formula  space group  system  theory  result  observed
KLaMg2O4  P4/mmm  +3% biaxial strain in the (001) plane  DFT-PBEsol  a 4.156 Å; unit-cell parameter c 7.050 Å; crystal density 3.962 g/cc; average nearest-neighbor distance ⟨d$_{NN}$⟩ 2.246 Å; minimum first-shell distance around Mg 2.084 Å; d$_{max}$ from Mg to its first coordination shell 2.084 Å  -
ordered GaP$_{0.5}$As$_{0.5}$  Pmn2$_1$, No. 31  -1% biaxial strain parallel to (001)  DFT-r2SCAN  a 3.894 Å; lattice constant b 7.785 Å; unit-cell parameter c 5.596 Å; crystal density 4.804 g/cc; average nearest-neighbor distance ⟨d$_{NN}$⟩ 2.372 Å; minimum first-shell distance around Ga 2.352 Å  -
Hf$_2$Ru$_5$N$_7$  C2/m, No. 12  -  DFT-PBE  a 9.520 Å; lattice constant b 3.208 Å; unit-cell parameter c 9.549 Å; crystal density 11.02 g/cc; average nearest-neighbor distance ⟨d$_{NN}$⟩ 2.120 Å; lattice angle β of the conventional cell 96.83 deg  -
ceria (CeO2)  Fm-3m  +1.5% uniaxial strain along [111]  DFT-PBE  a 5.472 Å; crystal density 6.980 g/cc; average nearest-neighbor distance ⟨d$_{NN}$⟩ 2.359 Å; minimum first-shell distance around O 2.359 Å; d$_{max}$ from O to its first coordination shell 2.400 Å; average lateral strain -0.536 %  unstrained CeO2 (Fm-3m): a = 5.41 Å (295 K, diffraction), density = 7.13 g/cm³ (298 K)
MgZnO2  P3m1  -3% biaxial strain in the (0001) plane  DFT-PBEsol  a 3.169 Å; unit-cell parameter c 5.290 Å; crystal density 4.391 g/cc; average nearest-neighbor distance ⟨d$_{NN}$⟩ 1.951 Å; minimum first-shell distance around O 1.939 Å; d$_{max}$ from O to its first coordination shell 1.970 Å  -
NbCr$_2$Si$_6$  C222, No. 21  -1% biaxial strain parallel to (001)  DFT-PBE  a 4.563 Å; lattice constant b 7.804 Å; unit-cell parameter c 6.458 Å; crystal density 5.277 g/cc; average nearest-neighbor distance ⟨d$_{NN}$⟩ 2.485 Å; minimum first-shell distance around Cr 2.453 Å  -
In3Ga2P2As3  R3m  at 1 GPa  DFT-r2SCAN  a 4.112 Å; unit-cell parameter c 50.64 Å; crystal density 5.176 g/cc; average nearest-neighbor distance ⟨d$_{NN}$⟩ 2.474 Å; minimum first-shell distance around As 2.497 Å; d$_{max}$ from As to its first coordination shell 2.625 Å  -
BaAgAs  P63/mmc  -  DFT-r2SCAN  a 4.626 Å; unit-cell parameter c 9.003 Å; crystal density 6.372 g/cc; average nearest-neighbor distance ⟨d$_{NN}$⟩ 2.945 Å; minimum first-shell distance around Ba 3.493 Å; d$_{max}$ from Ba to its first coordination shell 3.493 Å  a = 4.613 Å (X-ray diffraction)
beta-NaS  -  at a pressure of 6 GPa  DFT-PBE  a 4.302 Å; unit-cell parameter c 9.574 Å; crystal density 2.382 g/cc; average nearest-neighbor distance ⟨d$_{NN}$⟩ 2.456 Å; minimum first-shell distance around S 2.152 Å; d$_{max}$ from S to its first coordination shell 2.152 Å  NaS (β, Li2O2 type, P63/mmc) at ambient pressure: density = 2.05 g/cm³; NaS (P63/mmc) at ambient pressure: a = 4.494, c = 10.228 Å (X-ray rotation and powder photographs)
ordered MoS$_{0.5}$Se$_{1.5}$  Pmn2$_1$, No. 31  -2.4% biaxial strain parallel to (001)  r2SCAN+D3(BJ)  a 3.190 Å; lattice constant b 5.521 Å; unit-cell parameter c 13.01 Å; crystal density 6.683 g/cc; average nearest-neighbor distance ⟨d$_{NN}$⟩ 2.447 Å; minimum first-shell distance around S 2.384 Å  -
WMoN$_3$F$_3$  Cm, No. 8  -2.4% biaxial strain parallel to (100)  DFT-PBEsol  a 7.857 Å; lattice constant b 7.793 Å; unit-cell parameter c 3.849 Å; crystal density 5.339 g/cc; average nearest-neighbor distance ⟨d$_{NN}$⟩ 1.849 Å; minimum first-shell distance around N 1.706 Å  -
cubic KMnF$_3$  -  -  DFT-PBE  a 4.234 Å; crystal density 3.304 g/cc; average nearest-neighbor distance ⟨d$_{NN}$⟩ 2.292 Å  a = 4.182 Å (cubic perovskite, X-ray diffraction), density = 3.42 g/cm³ (perovskite)
In$_8$Te$_3$Se$_3$S$_2$  P3m1, No. 156  -  PBE+D3(BJ)  a 4.095 Å; unit-cell parameter c 33.58 Å; crystal density 5.457 g/cc; average nearest-neighbor distance ⟨d$_{NN}$⟩ 2.693 Å  -
In$_5$Cl$_9$  R$\bar{3}$c, No. 167  -2.4% biaxial strain parallel to (0001)  DFT-PBEsol  a 11.94 Å; unit-cell parameter c 17.69 Å; crystal density 4.072 g/cc; average nearest-neighbor distance ⟨d$_{NN}$⟩ 2.657 Å; minimum first-shell distance around Cl 2.418 Å; d$_{max}$ from Cl to its first coordination shell 2.629 Å  unstrained In5Cl9 (R-3c): a = 12.343, c = 17.831 Å (diffraction)
WMoN2  P-3m1  -1.5% biaxial strain in the (0001) plane  DFT-PBE  a 2.816 Å; unit-cell parameter c 5.800 Å; crystal density 12.83 g/cc; average nearest-neighbor distance ⟨d$_{NN}$⟩ 2.176 Å; minimum first-shell distance around N 2.174 Å; d$_{max}$ from N to its first coordination shell 2.182 Å  -
ScNbN$_2$O  Cmmm, No. 65  -1% uniaxial strain parallel to [010]  DFT-PBE  a 5.530 Å; lattice constant b 10.53 Å; unit-cell parameter c 5.655 Å; crystal density 3.669 g/cc; average nearest-neighbor distance ⟨d$_{NN}$⟩ 1.953 Å; minimum first-shell distance around Sc 1.868 Å  -
FeOsBi$_2$I$_2$  P2/m, No. 10  +3% biaxial strain parallel to (100)  DFT-PBEsol  a 5.678 Å; lattice constant b 3.909 Å; unit-cell parameter c 6.678 Å; crystal density 10.31 g/cc; average nearest-neighbor distance ⟨d$_{NN}$⟩ 2.640 Å; minimum first-shell distance around Fe 2.580 Å  -
Ca$_4$P$_2$O  I4/mmm, No. 139  +1.5% biaxial strain parallel to (110)  DFT (LDA)  a 4.423 Å; unit-cell parameter c 14.95 Å; crystal density 2.706 g/cc; average nearest-neighbor distance ⟨d$_{NN}$⟩ 2.502 Å; minimum first-shell distance around O 2.212 Å; d$_{max}$ from O to its first coordination shell 2.212 Å  unstrained Ca4P2O (I4/mmm): a = 4.497 Å
orthorhombic NiGe  -  -  DFT (LDA)  a 5.245 Å; lattice constant b 3.430 Å; unit-cell parameter c 5.684 Å; crystal density 8.529 g/cc; average nearest-neighbor distance ⟨d$_{NN}$⟩ 2.302 Å; minimum first-shell distance around Ni 2.302 Å  a = 5.381, b = 3.428, c = 5.811 Å (diffraction, on the paper's own axes)
In$_3$P$_2$Sb  P3m1, No. 156  -1% biaxial strain parallel to (0001)  DFT-PBEsol  a 4.250 Å; unit-cell parameter c 10.63 Å; crystal density 5.273 g/cc; average nearest-neighbor distance ⟨d$_{NN}$⟩ 2.576 Å; minimum first-shell distance around P 2.528 Å; d$_{max}$ from P to its first coordination shell 2.579 Å  -
SnS$_2$  -  sheet  DFT-PBE  a 3.699 Å; average nearest-neighbor distance ⟨d$_{NN}$⟩ 2.598 Å; distance between the outermost atomic planes 2.957 Å  -
Co$_5$PdNi$_4$  P3m1, No. 156  -0.75% biaxial strain parallel to (0001)  DFT-PBEsol  a 2.484 Å; unit-cell parameter c 20.19 Å; crystal density 9.788 g/cc; average nearest-neighbor distance ⟨d$_{NN}$⟩ 2.432 Å; minimum first-shell distance around Ni 2.421 Å; d$_{max}$ from Ni to its first coordination shell 2.651 Å  -
NbMoN$_2$  P6$_3$/mmc, No. 194  -  DFT-PBE  a 2.888 Å; unit-cell parameter c 11.58 Å; crystal density 8.616 g/cc; average nearest-neighbor distance ⟨d$_{NN}$⟩ 2.180 Å; minimum first-shell distance around N 2.151 Å; d$_{max}$ from N to its first coordination shell 2.266 Å  -
HfZrNbS6  P3m1  +2.4% biaxial strain in the (0001) plane  PBE+D3(BJ)  a 3.605 Å; unit-cell parameter c 17.01 Å; crystal density 4.814 g/cc; average nearest-neighbor distance ⟨d$_{NN}$⟩ 2.537 Å; minimum first-shell distance around S 2.523 Å; d$_{max}$ from S to its first coordination shell 2.552 Å  -
SrRh2  Fd-3m  -  DFT-PBEsol  a 7.627 Å; crystal density 8.785 g/cc; average nearest-neighbor distance ⟨d$_{NN}$⟩ 2.852 Å  a = 7.706 Å (C15), density = 8.605 g/cm³ (Cu2Mg type (C15))
ordered PtS0.5Se0.5Te  Pm  -2% biaxial strain in the (001) plane  rev-vdW-DF2  a 4.881 Å; lattice constant b 3.824 Å; unit-cell parameter c 6.857 Å; crystal density 9.815 g/cc; average nearest-neighbor distance ⟨d$_{NN}$⟩ 2.565 Å; minimum first-shell distance around S 2.495 Å  -
In$_2$AlGaO$_6$  R3, No. 146  at a pressure of 12 GPa  DFT-PBEsol  a 5.136 Å; unit-cell parameter c 13.15 Å; crystal density 7.005 g/cc; average nearest-neighbor distance ⟨d$_{NN}$⟩ 1.925 Å; minimum first-shell distance around Al 1.859 Å; d$_{max}$ from Al to its first coordination shell 1.937 Å  -
ordered AlP$_{0.25}$As$_{0.75}$  Amm2, No. 38  -1.6% biaxial strain parallel to (001)  DFT-PBEsol  a 3.921 Å; lattice constant b 7.838 Å; unit-cell parameter c 11.43 Å; crystal density 3.437 g/cc; average nearest-neighbor distance ⟨d$_{NN}$⟩ 2.407 Å; minimum first-shell distance around Al 2.381 Å  -
Pb3ZrTi2O9  P4mm  +0.8% uniaxial strain along [001]  DFT-PBE  a 3.909 Å; unit-cell parameter c 14.25 Å; crystal density 7.263 g/cc; average nearest-neighbor distance ⟨d$_{NN}$⟩ 2.033 Å; minimum first-shell distance around Pb 2.491 Å; d$_{max}$ from Pb to its first coordination shell 2.513 Å  -
MgZn3Sn2Si2N8  C2  -1.2% uniaxial strain along [100]  DFT-PBE  a 6.523 Å; lattice constant b 9.030 Å; unit-cell parameter c 6.597 Å; crystal density 5.351 g/cc; average nearest-neighbor distance ⟨d$_{NN}$⟩ 1.881 Å; minimum first-shell distance around Sn 2.069 Å  -
Nb$_2$TiVO$_8$  C2/m, No. 12  -  DFT-PBEsol  a 9.392 Å; lattice constant b 5.933 Å; unit-cell parameter c 4.700 Å; crystal density 5.232 g/cc; average nearest-neighbor distance ⟨d$_{NN}$⟩ 1.977 Å; lattice angle β of the conventional cell 90.86 deg  -
Nb$_4$Co$_7$Cu  P2/m, No. 10  +0.5% uniaxial strain parallel to [001]  DFT-PBE  a 4.742 Å; lattice constant b 4.786 Å; unit-cell parameter c 6.779 Å; crystal density 9.150 g/cc; average nearest-neighbor distance ⟨d$_{NN}$⟩ 2.493 Å; minimum first-shell distance around Nb 2.755 Å  -